Comparing methods with experiment: volume

C34H18O2 (C2). Measurements give 10.39 Å³/atom (296 K, diffraction). Calculations give 9.8 Å³/atom with r2SCAN+rVV10.

perite (PbBiO2Cl). In the lab it is 19.49 Å³/atom (diffraction). Calculations give 20.55 Å³/atom with DFT-PBE, 19.82 Å³/atom with PBE0, 19.74 Å³/atom with DFT-r2SCAN, 19.87 Å³/atom with DFT-HSE06 and 19.59 Å³/atom with PBE+D3.

D0a NbNi3. Measurements give 12.32 Å³/atom (diffraction) and 12.44 Å³/atom (diffraction). Calculations give 12.14 Å³/atom with vdW-DF3-opt2, 12.04 Å³/atom with DFT-r2SCAN, 11.89 Å³/atom with DFT-PBEsol, 11.58 Å³/atom with DFT (LDA) and 12.4 Å³/atom with DFT-PBE.

Ag2PdCl4 (Cmce). Experiment gives 23.43 Å³/atom (diffraction). Calculations give 22.83 Å³/atom with r2SCAN+rVV10, 24.86 Å³/atom with DFT-PBE, 24.7 Å³/atom with DFT-HSE06 and 23.61 Å³/atom with DFT-r2SCAN.

Bi2CuO4 (P4/ncc). In the lab it is 14.96 Å³/atom (2 K, diffraction), 14.96 Å³/atom (75 K, diffraction), 15.03 Å³/atom (290 K, diffraction) and 14.96 Å³/atom (30 K, diffraction). Calculations give 14.75 Å³/atom with DFT-PBEsol, 14.76 Å³/atom with r2SCAN+U+rVV10, 15.32 Å³/atom with DFT-HSE06, 14.73 Å³/atom with r2SCAN+rVV10 and 15.08 Å³/atom with DFT-r2SCAN.

NaCaSiO3(OH) (P21). Measurements give 11.62 Å³/atom (diffraction). Calculations give 11.92 Å³/atom with DFT-PBE, 11.58 Å³/atom with DFT-PBEsol, 11.46 Å³/atom with r2SCAN+rVV10, 11.72 Å³/atom with MACE-MPA-0+D3(BJ) (machine-learned potential) and 11.59 Å³/atom with DFT-r2SCAN.

rhombohedral AgBiSe2 (R-3m). Experiment gives 24.77 Å³/atom (diffraction). Calculations give 24.9 Å³/atom with DFT-HSE06, 23.3 Å³/atom with DFT (LDA), 23.75 Å³/atom with DFT-PBEsol, 24.52 Å³/atom with PBE+D3 and 24.61 Å³/atom with vdW-DF-cx.

ErNiO3 (P21/c). Experiment gives 10.52 Å³/atom (diffraction). Calculations give 10.37 Å³/atom with r2SCAN+U.

Pb5(PO4)3I (P63/m). Measurements give 15.16 Å³/atom (diffraction). Calculations give 16.1 Å³/atom with DFT-r2SCAN.

C5H7ClNO4PZn (P21/c). Experiment gives 11.25 Å³/atom (298 K, diffraction). Calculations give 10.67 Å³/atom with r2SCAN+rVV10.

PbVO2(PO4) (P21/c). Experiment gives 12.87 Å³/atom (diffraction). Calculations give 12.95 Å³/atom with DFT-r2SCAN.

C8H12B2N4O5 (P21212). Measurements give 9.44 Å³/atom (120 K, diffraction). Calculations give 8.83 Å³/atom with r2SCAN+rVV10.